According to rVV10, a two-dimensional structure of AlAsSiS (space group P3m1, no. 156) (1L) (remark: doubtful) has an IP of 5.76 eV.

According to MACE-MPA-0 (machine-learned potential), SnPb3HgSe5 (space group Cm, no. 8) has a highest phonon frequency at q = 0 for the cell used in the calculation of 142.0 cm-1.

According to DFT-PBEsol, Nb4Co3Ni3Al2 (space group Pm) has a DOS near EF (about ±0.4 eV) of 1.177 states/eV per atom, a Voigt–Reuss–Hill shear modulus of 101.3 GPa, an isotropic Young's modulus in the Voigt–Reuss–Hill (VRH) scheme of 262.8 GPa, a highest phonon frequency at q = 0 for the cell used in the calculation of 445.4 cm-1, a Poisson's ratio (Hill) of 0.297 and a longitudinal sound speed in the polycrystalline material of 6.499 km/s.

According to DFT-HSE06, the (010) surface of TlHfS2F (space group P21/m) (7.3 Å film) has a computed band gap of 3.22 eV.

Experiment gives Ag2GeS3 (Cmc21) an optical gap of 2.04 eV (extrapolated as for an indirect gap, at an unstated temperature, by diffuse reflectance, on a polycrystalline sample). At the DFT-HSE06 level, substitutional Ru on the Ag site (Ru_Ag) in Ag2GeS3 (space group Cm, no. 8) (1 in every 12 substituted) shows a computed maximum bandgap in the neighbourhood of the Fermi energy of 1.002 eV and a computed energy of the lowest unoccupied state relative to the highest occupied state of 0.000 eV.

At the DFT-HSE06 level, a (001) slab of Rh2In5 (space group C2/m, no. 12) (14.3 Å thick film) (remark: doubtful: it includes the strain energy of another functional's geometry) shows a surface energy γ of 1.00 J/m^2.

According to HISS, a film, in (010) orientation, of Cs2HOCl (ca. 9 Å thick, in the ordered crystal's own setting) has an IP of 6.27 eV.

According to DFT-PBEsol, HfTi2CrC4 (space group C2/m, no. 12) (remark: without LO-TO splitting) has a highest Γ-point phonon frequency of 738 cm-1.

At the DFT-PBEsol level, a (001) slab of DyAgTe2 (space group P-421m, no. 113) (4.7 Å thick film) shows an electron work function of 5.60 eV.

According to DFT (LDA), a (110) slab of ordered Hf0.2Ti0.8C (space group I4/m, no. 87) (9.8 Å thick film) has a DOS near EF (about ±0.2 eV) of 0.170 states/eV per atom.

At the DFT-r2SCAN level, substitutional Sc on the Ca site (Sc_Ca) in SrCa2Mg9 (space group R-3m, no. 166) (1 in every 8 substituted) shows a DOS near EF (about ±0.4 eV) of 0.581 states/eV per atom.

According to HSEsol, a (110) slab of Fe6CoPt2Ni (space group P4mm, no. 99) (7.7 Å thick film) has a DOS near EF (about ±0.2 eV) of 0.253 states/eV per atom, a spin polarization near EF of -22.83 % and a largest local magnetic moment (spin contribution) of 3.571 Bohr magnetons.

At the DFT-PBEsol level, a (100) slab of CaCoNiGe2 (space group I-4m2, no. 119) (4.0 Å thick film) shows a surface energy γ of 1.40 J/m^2.

According to DFT-r2SCAN, MgY2CrB (space group P4/mmm) has a C13 of 32.32 GPa, a C33 of 127.7 GPa, a C44 of 32.43 GPa, a largest local magnetic moment (spin contribution) of 2.806 Bohr magnetons, a Poisson's ratio (Hill) of 0.247 and a longitudinal sound speed in the polycrystalline material of 5.443 km/s.

At the PET-MAD-S 1.6 (machine-learned potential) level, Sr2Ag2Ga (space group C2/c, no. 15) shows a volume of 26.7 Å³/atom.

At the rVV10 level, Sr substituting for Ca (15-fold site) in Ca2Ni12P7 (space group P-6) (1 in 4) (remark: doubtful: it includes the strain energy of another functional's geometry) shows an energy of substitution of 0.70 eV.

According to DFT (LDA), MgLa2PtO6 (space group P21/c) has a mh* (harmonic average over directions) of 1.945 mₑ.

According to DFT-HSE06, substitutional Tl on the In site (Tl_In) (site 2 of 2) in KInBr3 (space group P-3, no. 147) (1 in every 8 substituted) has a computed maximum bandgap in the neighbourhood of the Fermi energy of 2.951 eV and a computed energy of the lowest unoccupied state relative to the highest occupied state of 2.951 eV.

At the HSE06+D3 level, WMoSSe3 (space group P2/m, no. 10) shows a volume of 19.6 Å³/atom.

At the HSE12 level, the (11-20) surface of La2PtAl (space group R3m) (9.1 Å film) shows a computed band gap of 0.00 eV.

At the SevenNet-l3i5 (machine-learned potential) level, substitutional Nb on the Zr site (Nb_Zr) in ZrTi2InB (space group P2/m, no. 10) (1 in every 6 substituted) shows an energy of substitution of 0.47 eV.

At the SevenNet-0 (machine-learned potential) level, MgSbSe2Br (space group C2/m) shows an enthalpy of formation of -0.85 eV per atom.

According to TPSS, Ba2SrMg2As4 (space group C2/m, no. 12) (remark: doubtful: it includes the strain energy of another functional's geometry) has a mixing energy relative to Ba3Mg2As4 and Sr3Mg2As4 in the C2/m structure of -13.12 meV/atom.

According to DFT (LDA), substitutional Ge on the Sn site (Ge_Sn) in TaSn2 (space group P3212, no. 153) (1 in every 18 substituted) has a DOS near EF (about ±0.4 eV) of 0.415 states/eV per atom.